Simulation summary

* orthorhombic CuGeO3 (Pmma), -1% uniaxial strain along [010]: TPSSh (remark: not the ground state) calculated energy gap 1.91 eV [experiment: unstrained CuGeO3 (Pmma): optical gap 3.5 eV (roughly, at an unstated temperature, from the absorption edge)]